## NpN2 [Fm-3m]
PBEsol results
unit-cell edge length a: 5.165 Å
mass density: 12.78 g/cm³
mean NN distance: 2.237 Å
lab value: a = 5.324 Å (298 K, diffraction)

## ordered LaP0.2Sb0.8 [I4/mmm], +2.4% biaxial strain parallel to (001)
r2SCAN results
unit-cell edge length a: 4.690 Å
lattice parameter c: 32.06 Å
mass density: 5.709 g/cm³
mean NN distance: 3.156 Å
minimum first-shell distance around P: 3.011 Å
longest P bond length in the first coordination shell: 3.317 Å